DFT results

rVV10 predicts that LaPd2GaSb in P4/nmm (1 + 1 superlattice) has a mean density of states in a window of roughly ±0.4 eV centred on E_F of 0.516 states/eV per atom.
GGA-PBEsol gives Pd2SiGe in P21/c (2 + 2 superlattice) a mean density of states in a window of roughly ±0.4 eV centred on E_F of 0.275 states/eV per atom.
AM05 predicts that Ca2ScReO6 in Fm-3m has a mean density of states in a window of roughly ±0.4 eV centred on E_F of 0.389 states/eV per atom.
GGA-PBE gives ZrNbHfCN2 in Pmmn (2 + 2 superlattice) an atomic volume of 11.8 Å^3/atom.
GGA-PBEsol gives a sheet of VS2 (two layers, parallel, S over S) a net magnetic moment μ of 0.19 μ_B/atom.
PBE+D3(BJ) predicts that a 2D sheet of Cd2AsI (two layers, parallel, I over a hollow) (remark: doubtful) has an ionization potential (IP) of 4.17 eV.
PET-OMAD-S (machine-learned potential) gives Li2Zn3Te4 in P-43m a bulk modulus of 36 GPa.
PET-MAD-S 1.6 (machine-learned potential) predicts that La3Pb in Pm-3m has an E_f of -0.47 eV atom⁻¹.
r²SCAN gives Co2FeSi in Fm-3m a net magnetic moment μ of 1.50 μ_B/atom. In experiments on Co2FeSi (Fm-3m), the saturation moment per atom is 1.492 μB (L2_1 Heusler, 5 K, SQUID magnetometry).
PET-OMat-S+D3(BJ) (machine-learned potential) gives Sn4TeSeS6 in C2 (2 + 2 superlattice) (remark: doubtful: it relaxed to a cell whose proportions differ from the given one's by over 8%) an atomic volume of 28.3 Å^3/atom.
MACE-MPA-0 (machine-learned potential) gives TaInSe2 in P-6m2 an E_f of -0.66 eV atom⁻¹.
GGA-PBEsol gives In2B2N2SbAs in R3m (2 + 2 superlattice) a ρ of 6.204 g/cc, an average nearest-neighbor distance of 1.859 Å, a lattice parameter a of 3.536 Å, a c-axis length of 70.61 Å, an average bond length from Sb to its 3 closest atoms of 2.257 Å and an average bond length from As to its 3 closest atoms of 2.175 Å.